First-principles data

- MgCd2Bi2 (P-3m1): DFT (r2SCAN) cell volume per atom 28.6 Å³/atom
- CsAsO3 (Pbcm): DFT-PBE cell volume per atom 24.4 Å³/atom
- NiPdF4 (Cmmm): r2SCAN+U cell volume per atom 12.6 Å³/atom
- thorium oxytelluride (R-3m): r2SCAN+rVV10 cell volume per atom 25.6 Å³/atom [experiment: ThOTe (P4/nmm): volume 21.27 Å³/atom (100 K, diffraction)]